Simulation summary

Calculations on Fe5 Ga2 Si1 [R-3m, No. 166] with PBEsol yield a net magnetization of 0.00 μB per atom.
With DD-r²SCANH with spin-orbit coupling, we obtain for Al1 Cu2 Ga1 Te4 [I-4, No. 82] a computed energy gap of 1.34 eV. Experimentally, Al1 Cu2 Ga1 Te4 (alloy, I-42d) has a band gap of 1.45 eV (nanostructure).
With Boltzmann equation in r²SCAN, we obtain for N3 V1 Zn2 [Cmc2₁, No. 36] an off-diagonal share of the lattice thermal conductivity at room temperature from r2SCAN Boltzmann transport of 0.66 %, a κ_L anisotropy (max/min) at room temperature from the r²SCAN phonon BTE of 1.06, a smallest eigenvalue of the κ_L tensor at room temperature (r2SCAN-BTE) of 27.05 W/(m·K), an average relative linewidth ⟨Γ/ω⟩ at room temperature from the r2SCAN phonon Boltzmann equation of 1.28 %, an average lattice thermal conductivity at room temperature from the Boltzmann transport equation with r2SCAN of 27.65 W/(m·K) and a mean phonon thermal conductivity κ_ph at room temperature and 20 nm grain size calculated with the r2SCAN functional of 4.3 W/(m·K).
Calculations on MnFe2Ge3 [Cmmm] with r2SCAN yield a V/N of 14.7 Å3/atom.
With HSE06, we obtain for BaGa2Ge2O8 [P21/c] a V/N of 15.9 Å3/atom. In the lab, it shows a volume of 15.61 Å³/atom (diffraction).
Calculations on Hg1 Mo1 O4 [P2/c, No. 13] with r2SCAN yield an E_f of -1.54 eV atom⁻¹.
Calculations on NdScSb [I4/mmm] with r2SCAN yield an E_f of -1.02 eV atom⁻¹.
With r²SCAN+rVV10, we obtain for O12 Sn1 V4 [P-1, No. 2] a bulk modulus of 90 GPa.
Calculations on Mg4 O10 Ti3 [Pbca, No. 61] with r2SCAN yield a phonon mean free path at which the normalized cumulative κ_L reaches 0.5 (BTE with r2SCAN, T = 300 K) of 5.8 nm and a Γ_4ph/Γ_total of heat-carrying phonons at room temperature (r2SCAN, BTE) of 14.7 %.
With PBEsol, we obtain for LaNi4P3 [P4/mmm] a net magnetization of 0.00 μB per atom.
Calculations on Bi1 Ga1 S3 [P2₁/m, No. 11] with r²SCAN+rVV10 yield an a-axis lattice thermal conductivity at room temperature (r2SCAN, phonon BTE) of 1.05 W/(m·K), a κ_ph(300 K) parallel to b from the Peierls–Boltzmann equation at the r²SCAN level of 6.43 W/(m·K), a phonon mean free path at which the normalized cumulative κ_L reaches 0.5 (BTE with r2SCAN, T = 300 K) of 29.6 nm, a mean κ_lat at room temperature with no phonon–isotope scattering (r2SCAN phonon BTE) of 3.18 W/(m·K), a Γ_4ph/Γ_total of heat-carrying phonons at room temperature (r2SCAN, BTE) of 9.6 % and a largest eigenvalue of κ_lat (r2SCAN, phonon BTE, T = 300 K) of 6.43 W/(m·K).
Calculations on the (001) surface of Ba6PtAg [C2] with r2SCAN yield a specific surface energy of 0.22 J/m2.
Calculations on tetragonal CaWO₄ with r²SCAN+rVV10 yield an E_f of -2.92 eV atom⁻¹. In the lab, CaWO4 (I41/a) shows a formation enthalpy of -1645.2 kJ/mol (scheelite, 298.15 K).
Calculations on Al2 C3 Nb5 [R-3m, No. 166] with linear response in r²SCAN yield a λ of 0.35.
With PBE0, we obtain for CsCl-type TlI [Pm-3m, No. 221] a net magnetization of 0.00 μB per atom.
With an optimally tuned hybrid (PBE-based), we obtain for Ge1 O4 Ti1 [Cmmm, No. 65] a tuned fraction of short-range exact exchange of 24.7 % and a WF spread Ω for the orbital used to tune the hybrid of 0.91 Å².